First-principles data

vdW-DF-C09 run on AlLi₂BaS₄ in I222 finished: computed VBM–CBM gap = 0.00 eV
HSE12s run on BaSbO₃ in R3̄, lattice fixed to that of BaBiO₃ finished: computed VBM–CBM gap = 1.62 eV [lab value: unstrained BaSbO3 (breathing-distorted cubic perovskite, Fm-3m): smallest direct gap 2.54 eV (powder, 300 K, diffuse reflectance spectroscopy)]
HSE06 hybrid DFT run on antimony pentaselenide (Sb₂Se₅) in Fdd2 finished: computed VBM–CBM gap = 1.85 eV
HSE12s run on CoScHf in Ima2 finished: computed VBM–CBM gap = 0.00 eV